Simulation summary

With MS-B86bl, we obtain for Cu₃Ni (space group P4/mmm, tetragonal) an E_form of 0.03 eV per atom.

Calculations on C₃H₅N₉ (space group P1̄, triclinic) with evGW0@r2SCAN yield a theoretical energy gap of 6.79 eV.

With r2SCAN, we obtain for TiNbSi₄ (space group C2/m, monoclinic) (+3% isotropic strain within the (001) plane) a maximum first-shell bond length around titanium of 2.952 angstrom and a perpendicular strain ε⊥ along the (001) normal of -1.772 %.

Calculations on Ba₂LaTaO₆ (space group R3̄, rhombohedral) (-1% isotropic strain within the (112̄0) plane) with HSE06 (remark: doubtful: the cells may differ in a second way, such as a distortion that only some of them made, so their differences needn't come from the stated change) yield a shortest Ba–neighbor distance in the first coordination shell of 2.691 angstrom, a maximum first-shell bond length around barium of 2.762 angstrom and a perpendicular strain ε⊥ along the (112̄0) normal of 0.912 %.

With r2SCAN, we obtain for delafossite AgGaO₂ (space group R3̄m, rhombohedral) a bulk modulus of 160 GPa. Experimentally, AgGaO2 (R-3m) has a bulk modulus of 172 GPa (delafossite, powder, high-pressure X-ray diffraction).

With HSE06, we obtain for Na₂AuGaF₆ (space group C2/m, monoclinic) (+1% biaxial strain parallel to (100), zero out-of-plane strain) an electron effective mass m* of 0.80 m_0.

With r2SCAN, we obtain for ordered Al₀.₇₅Ga₀.₂₅PS₃Se (space group P1, triclinic) (+1% isotropic strain within the (001) plane) a length of lattice vector a of 8.107 angstrom, a unit-cell parameter b of 8.937 angstrom, a unit-cell parameter c of 9.901 angstrom, a crystallographic density Dx of 2.808 g/cm^3, an average nearest-neighbor distance of 2.117 angstrom and a shortest Al–neighbor distance in the first coordination shell of 2.274 angstrom.

With HSE06, we obtain for Ca₂YRuO₆ (space group C2/m, monoclinic) (remark: not the ground state) a ⟨d⟩ from the Y site to its 6 NNs of 2.215 angstrom.